Sc3GaN4 (Cmmm); PET-OMAD-S (machine-learned potential); volume per atom: 10.7 Å³ per atom
Ag2PbBr4 (C2/m), -0.75% biaxial strain in the (010) plane; MACE-MPA-0 (machine-learned potential); volume per atom: 34.8 Å³ per atom
Y2TiIn2 (Immm); hybrid DFT (HSE06) (remark: doubtful: it includes the strain energy of another functional's geometry); formation energy from the elements: -0.41 eV/atom
Ce6IrO12 (R-3); PBEsol+SOC; computed band gap Eg: 0.00 eV
In4AlPAs4 (Imm2), [100] axis strained uniaxially by +2%; DFT (PBEsol) (remark: doubtful: the gap is so narrow that the bands may be crossed or inverted); computed Eg^dir: 0.101 eV
KSrRhF6 (P312); DFT (r2SCAN); lowest zone-center optical phonon frequency (negative if imaginary): -59.27 1/cm; average ε∞: 2.281; n∞ (orientational average): 1.510; birefringence (ne − no): -0.017
Na2Ta2SeS3 (P3m1); DFT (PBEsol); volume per atom: 17.9 Å³ per atom
K2TiNbO6 (Fm-3m); HSE12s; computed band gap Eg: 0.00 eV
SrMg (Pm-3m); DFT (r2SCAN); computed band gap Eg: 0.00 eV
wurtzite SiC, (11-20)-plane biaxial strain: +2.4%, cell clamped out of plane; DFT (r2SCAN); lowest zone-center optical phonon frequency (negative if imaginary): 268.9 1/cm; average ε∞: 6.739; n∞ (orientational average): 2.596 [experiment: unstrained SiC (2H, P63mc): refractive index = 2.6686 (at 500 nm); unstrained SiC (P63mc): electronic permittivity = 6.84 (along c, long-wavelength limit of Cauchy fit to measured indices)]
CdZn4Se3Te2 (Imm2); DFT (r2SCAN); computed Eg^dir: 1.265 eV
InAuI2 (C2/m), +1% uniaxial strain along [100], other dimensions held; MACE-MPA-0 (machine-learned potential); energy difference ΔE with respect to the unstrained lattice: 0.424 meV atom⁻¹; uniaxial stress σ (positive in tension): 0.319 GPa
Y2Ni2Si (Immm), on the lattice of Sc2Ni2Si; r2SCAN+rVV10; D(E) averaged from about 0.2 eV below to about 0.2 eV above EF: 0.529 states/eV per atom
LaYCu2O2Te2 (P4mm); DFT (r2SCAN); computed Eg^dir: 1.637 eV
ZrMn2O6 (P-31m), at a pressure of 7.5 GPa; hybrid DFT (HSE06) (remark: not the ground state; without LO-TO splitting); highest Γ-point phonon frequency: 813 1/cm
Rb2MgI4 (I4/mmm); DFT (PBEsol); modulus of rigidity (Hill average): 5.42 GPa; E_Hill: 14.40 GPa; single-crystal elastic constant C11: 27.30 GPa; single-crystal elastic constant C12: 5.45 GPa; single-crystal elastic constant C13: 8.53 GPa
ZrTi2Pd3Zn6 (Imm2); HISS; volume per atom: 15.1 Å³ per atom
LaOBr (P4/nmm); evGW0@PBEsol; computed Eg^dir: 7.577 eV [experiment: optical gap = 5.35 eV (powder, diffuse reflectance edge)]
InSbSSe2 (P3m1), +1.5% [11-20]/[1-100] shear strain; DFT (LDA); lowest zone-center optical phonon frequency (negative if imaginary): 42.08 1/cm
LaTaN2O (Ima2); r2SCAN-L; volume per atom: 13.3 Å³ per atom
Ba3GeSe5 (I4/mcm); EV93; mh* (harmonic average over directions): 0.648 m0
Ga2S2Te (I4_1md), [100] axis strained uniaxially by -1.5%; DFT (r2SCAN); energy difference ΔE with respect to the unstrained lattice: 1.148 meV atom⁻¹; uniaxial stress σ (positive in tension): -0.941 GPa
TaWMo2N4 (P-3m1); DFT (PBEsol); D(E) averaged from about 0.2 eV below to about 0.2 eV above EF: 0.333 states/eV per atom; modulus of rigidity (Hill average): 231.1 GPa; E_Hill: 576.8 GPa; single-crystal elastic constant C11: 652.0 GPa; single-crystal elastic constant C12: 229.8 GPa; single-crystal elastic constant C13: 220.0 GPa
Ti2WNi (Fm-3m); DFT (PBEsol); D(E) averaged from about 0.2 eV below to about 0.2 eV above EF: 0.488 states/eV per atom; average Fermi velocity: 3.111 10⁵ m/s; modulus of rigidity (Hill average): 83.91 GPa; E_Hill: 219.5 GPa; single-crystal elastic constant C11: 303.8 GPa; single-crystal elastic constant C12: 133.5 GPa
Mo3Rh5 (Amm2); r2SCAN+SOC; D(E) averaged from about 0.4 eV below to about 0.4 eV above EF: 0.756 states/eV per atom
Al4Se4BrClI2 (P1); r2SCAN+D3(BJ) (remark: doubtful); electron effective mass: 0.43 m0
La4S2TeSeH4 (C2/m); DFT (LDA); computed band gap Eg: 1.76 eV
CoNi3Ga4Ge4 (I-42m), [110] axis strained uniaxially by -2.4%; DFT (r2SCAN); unit cell dimension a: 5.578 Å; cell length c: 10.94 Å; mass per unit volume: 7.850 g/cc; average nearest-neighbor distance: 2.442 Å; minimum distance from Ni to its nearest neighbors: 2.429 Å; distance from Ni to its farthest first-shell neighbor: 2.789 Å
Ga9NAs8 (P31m); GFN1-xTB (tight binding); single-crystal elastic constant C44: 27.07 GPa; Poisson's ratio (Hill): 0.283; Vickers hardness HV from an empirical formula: 4.547 GPa; longitudinal sound velocity vl (polycrystalline): 4.429 km s⁻¹; transverse elastic wave velocity in the polycrystal: 2.437 km s⁻¹; Debye temperature from elastic wave velocities: 286.1 K
CdHg2Zn3Te6 (Pmm2); DFT (r2SCAN); formation energy from the elements: -0.43 eV/atom
macedonite (PbTiO3), biaxially strained by +3% in the (110) plane; DFT (LDA); computed Eg^dir: 2.067 eV
ZnHgTi2O6 (R3), +1.2% uniaxial strain along [0001]; SCAN+rVV10; energy difference ΔE with respect to the unstrained lattice: 0.707 meV atom⁻¹; uniaxial stress σ (positive in tension): 1.948 GPa